First-principles data

Q: What does PBE give for a neutral Mo-on-Zr antisite defect (Mo(Zr)) in ZrMoN2 (space group P-6m2) (32-atom cell)?
A: The N(E) within ~0.4 eV of E_F is 0.442 states/eV per atom.

Task: estimate the SCAN result for Ti3CN2 (space group P-3m1).
Answer: N(E) within ~0.4 eV of E_F 0.359 states/eV per atom

Q: What does PBE give for a neutral Zr vacancy in ZrTiAl2Sb2 (space group F222) (36-atom cell)?
A: The N(E) within ~0.4 eV of E_F is 0.545 states/eV per atom.

When CoS2 (Pa-3) is measured, the ordered moment is 0.9 μB (pyrite, for Co, 2 K).
Task: estimate the WC result for pyrite cobalt disulphide.
Answer: N(E) within ~0.4 eV of E_F 0.605 states/eV per atom, DOS spin polarization near E_F 20.80 % and max. atomic spin moment m_s 0.634 μB

Task: estimate the optB88-vdW result for Y substituting for Hf in HfTaS3Se (space group P3m1) (1 in 4).
Answer: N(E) within ~0.4 eV of E_F 0.349 states/eV per atom

Q: What does optB88-vdW give for LaIrCd (space group P-62m)?
A: The N(E) within ~0.4 eV of E_F is 0.527 states/eV per atom.

Task: estimate the r2SCAN result for Nb6BiSb (space group Pm-3).
Answer: N(E) within ~0.4 eV of E_F 0.519 states/eV per atom, Hill shear modulus 78.47 GPa, Hill Young's modulus E_H 204.7 GPa, enthalpy of mixing ΔH_mix from the Pm-3n end members Nb3Sb and Nb3Bi 2.377 meV/atom, Poisson's ratio ν_H in the Hill approximation 0.304 and aggregate compressional wave velocity V_P 5.330 km/s

Task: estimate the PBE result for a P atom occupying a S lattice site (P(S)) (4-fold site) in AgTaS3 (space group Cmcm) (5.56% P) (remark: doubtful).
Answer: N(E) within ~0.4 eV of E_F 0.147 states/eV per atom

Task: estimate the r2SCAN result for Pt3Si2 (space group Cmcm).
Answer: N(E) within ~0.4 eV of E_F 0.306 states/eV per atom

Task: estimate the PBE result for a neutral H interstitial defect (H(i)) in TaW3Si8 (space group C2/m) (36-atom cell).
Answer: N(E) within ~0.4 eV of E_F 0.191 states/eV per atom

Task: estimate the r2SCAN result for Hf2ZrMoPb2 (space group C2/m).
Answer: N(E) within ~0.4 eV of E_F 0.554 states/eV per atom

Task: estimate the PBE result for PdPt3Si4 (space group Amm2).
Answer: N(E) within ~0.4 eV of E_F 0.171 states/eV per atom

Q: What does LDA give for VCo3N (space group P4/mmm)?
A: The N(E) within ~0.4 eV of E_F is 1.199 states/eV per atom, the DOS spin polarization near E_F is -26.94 % and the max. atomic spin moment m_s is 1.257 μB.

Task: estimate the TPSS result for TaNb2N3 (space group P-6m2).
Answer: N(E) within ~0.4 eV of E_F 0.098 states/eV per atom

Task: estimate the PBEsol result for Ti2NbTa2C5 (space group R3m).
Answer: N(E) within ~0.4 eV of E_F 0.309 states/eV per atom

Q: What does r2SCAN give for a neutral C interstitial defect (C(i)) in SnGe (space group Fmmm) (under +3% of biaxial strain in the (001) plane, 36-atom cell)?
A: The N(E) within ~0.4 eV of E_F is 0.389 states/eV per atom.